With HSE06, we obtain for the (110) surface of RhZnSn [F-43m] (4.3 Å film) a vacuum work function of 4.48 eV.
Calculations on CsCuF3 [I4/mcm] with HSE06 (remark: doubtful: it includes the strain energy of another functional's geometry) yield a formation enthalpy of -2.08 eV atom⁻¹.
Calculations on a neutral sulfur-on-germanium antisite defect in Sc6Ge2PS3 [C2/m] (36-atom host supercell, chemical potentials taken from the elemental phases) with PET-OMAD-S (machine-learned potential) yield an E_f of -2.70 eV.
With HSE06, we obtain for a neutral gold-site vacancy (next to 8 Au and 4 V) in VAu6Ag [P4/mmm] (32 atoms/cell) (remark: doubtful: the cells may be in different spin or electronic states, so their differences needn't come from the stated change) an average DOS within approximately ±0.4 eV of the Fermi level of 0.337 states/eV per atom and a maximum local spin moment of 2.667 μ_B.
With HSE06, we obtain for the (11-20) facet of KLi2LuSb2 [P-3m1] (9.2-Å-thick slab) an E_vac − E_VBM of 3.73 eV.
With PBEsol, we obtain for substitutional lanthanum on the strontium site (next to 3 Au and 4 Cu) in Sr2AuCu [P21/m] (1-in-16 replacement) an average DOS within approximately ±0.4 eV of the Fermi level of 0.552 states/eV per atom.
Calculations on substitutional selenium on the sulfur site in FrAg3S2 [P-3m1] (1-in-12 replacement) with DSH yield a calculated largest gap near EF of 3.934 eV and a calculated E_LUMO − E_HOMO of 3.934 eV.
With r2SCAN+rVV10, we obtain for substitutional scandium on the titanium site in Ba2ZrTiO6 [P4mm] (1-in-4 replacement) a total spin magnetic moment of the cell of 0.942 μ_B and a maximum local spin moment of 0.122 μ_B.
Calculations on a neutral Sc-on-Mg antisite (site 1 of 3) in CaMg5Sc4 [P4/mmm] (40-atom cell, from the pure elements) with PET-MAD-S 1.6 (machine-learned potential) yield an E_f of 0.54 eV.
Calculations on TaPd3 [P21/m] with EAM (force field) (remark: without LO-TO splitting) yield a highest phonon wavenumber at q = 0 (without LO–TO splitting) of 207 cm^-1.
Calculations on InAl4As2Sb3 [Cm] with SevenNet-0+D3(BJ) (machine-learned potential) (remark: without LO-TO splitting) yield a highest phonon wavenumber at q = 0 (without LO–TO splitting) of 320 cm^-1.
With HSE06, we obtain for K2S2O5 [P21/m] a volume per atom of 18.2 A^3/atom. Experimentally, K2S2O5 (P21/m) has a volume of 17.50 Å³/atom (diffraction).
Calculations on CsSnSb [P63mc] with SCAN+rVV10 yield a directionally averaged hole effective mass (harmonic mean) of 0.223 m0.
Calculations on the (100) facet of BeCd3S4 [I-42m] (5.6-Å-thick slab) with PBEsol yield an E_vac − E_VBM of 5.76 eV.
With PET-OMat-S (machine-learned potential), we obtain for a neutral rhodium-on-cobalt antisite defect in TiRhCoZn [F-43m] (32-atom host supercell, chemical potentials taken from the elemental phases) an E_f of -0.86 eV.
With BEEF-vdW, we obtain for the (110) facet of Ag3Zn2F8 [C2/m] (11.1-Å-thick slab) an E_vac − E_VBM of 7.41 eV.
Calculations on Mo5Al [C2/m] with r2SCAN yield a volume per atom of 15.5 A^3/atom.
Calculations on Cu5In [P-62m] with HSE06 yield an average DOS within approximately ±0.2 eV of the Fermi level of 0.226 states/eV per atom.
Calculations on substitutional scandium on the titanium site in TiW6 [R-3m] (1-in-4 replacement) with optPBE-vdW yield an average DOS within approximately ±0.4 eV of the Fermi level of 0.510 states/eV per atom.
With r2SCAN, we obtain for substitutional chlorine on the oxygen site in BaTaRhO6 [P312] (Cl doping level: 5.56%) a calculated largest gap near EF of 1.138 eV and a calculated E_LUMO − E_HOMO of 0.205 eV.
Calculations on substitutional oxygen on the fluorine site (site 3 of 4) in SrY2F8 [C2] (1-in-24 replacement) with r2SCAN yield a total spin magnetic moment of the cell of 1 μ_B and a maximum local spin moment of 0.874 μ_B.
Calculations on the (11-20) facet of CaAg2S2 [P-3m1] (8.3-Å-thick slab) with LDA yield a calculated band gap of 0.82 eV.
With r2SCAN, we obtain for a neutral niobium-on-tungsten antisite defect in NbW2Mo8 [C2/m] (33-atom host supercell, chemical potentials taken from the elemental phases) an E_f of -0.38 eV.
Calculations on AgCu3Al3 [R3m] with MS-B86bl yield an average DOS within approximately ±0.4 eV of the Fermi level of 0.290 states/eV per atom.